Simulation summary

At the PET-OMat-S (machine-learned potential) level, Pb$_2$CGe (R3m, No. 160) (under uniaxial strain of -0.75% in the [0001] direction) shows a mean atomic volume of 26.1 Å3/atom.
According to HSE06+D3(BJ), C$_8$H$_{28}$F$_6$N$_2$O$_4$V$_2$ (P-1, No. 2) (P = 2 GPa) has a magnetization M of 0.04 μB/atom.
According to WC, ScB$_3$N$_4$ (P-43m, No. 215) has a calculated bandgap of 2.81 eV.
As measured, unstrained ScF3 (Pm-3m) has a volume of 16.15 Å³/atom (300 K, diffraction). At the DFT (PBEsol) level, scandium fluoride (Pm-3m, No. 221) (under uniaxial strain of -1% in the [110] direction) shows a mean atomic volume of 16.3 Å3/atom.
According to r2SCAN+rVV10, ScGeSbSe4 (R3m) (+1.6% biaxial strain in the (0001) plane) has a calculated direct gap E$_g$,dir of 0.279 eV.
According to DFT (PBEsol), TiNbAl$_6$ (Cmme, No. 67) (P = 6 GPa) has a mean atomic volume of 15.0 Å3/atom.
At the DFT-LDA level, CrCo2B4 (Immm) shows an electronic density of states near the Fermi level (within about 0.2 eV) of 0.403 states/eV per atom.
In experiments on C7H4Cl2O (P21), the volume is 12.56 Å³/atom (120 K, diffraction). At the HSE06+D3 level, C$_7$H$_4$Cl$_2$O (P2$_1$, No. 4) shows a mean atomic volume of 12.9 Å3/atom.
In the lab, unstrained AgAlO2 (β, cristobalite type) shows a band gap of 2.95 eV. According to HSE06 hybrid DFT, AgAlO2 (P63/mmc) (+6.75% shear strain between [0001] and [11-20]) has a calculated bandgap of 2.89 eV.
According to DFT (PBEsol), SrLu$_2$HfO$_6$ (R-3, No. 148) has an effective mass of electrons of 0.43 m_e.
At the TM level, CsTcCl$_6$ (R-3m, No. 166) shows an electronic density of states near the Fermi level (within about 0.2 eV) of 1.292 states/eV per atom.
According to r2SCAN meta-GGA, CdCoAl4O8 (F-43m) (on the lattice of CoCuAl4O8) has a mean nearest-neighbour distance of 1.900 angstrom and a mean distance d$_{avg}$ of the 4 nearest atoms from the Cd site of 2.025 angstrom.
At the DFT (PBE) level, Ca$_2$Co$_2$NiGe$_2$ (Pmma, No. 51) shows a calculated lowest unoccupied minus highest occupied band energy on the Brillouin-zone sampling grid (can exceed the band gap, 0 if smaller than 0.1 eV) of 0.00 eV.
According to MACE-MPA-0 (machine-learned potential), Sr$_4$TiCoO$_8$ (Cmmm, No. 65) has a modulus of rigidity (Hill average) of 46.39 GPa, a Hill-averaged Young's modulus of 119.6 GPa, an isotropic Poisson ratio (VRH) of 0.289, a longitudinal acoustic velocity (polycrystalline average) of 5.535 km s⁻¹, a shear sound speed (polycrystalline) of 3.017 km s⁻¹ and a θ$_D$ from elastic constants of 419.5 K.
At the DFT (PBEsol) level, UAg2Si2 (I4/mmm) shows a bulk elastic modulus of 125 GPa.
According to GFN1-xTB (tight binding), Pb4CdTe5 (I4/mmm) has a mean atomic volume of 30.0 Å3/atom.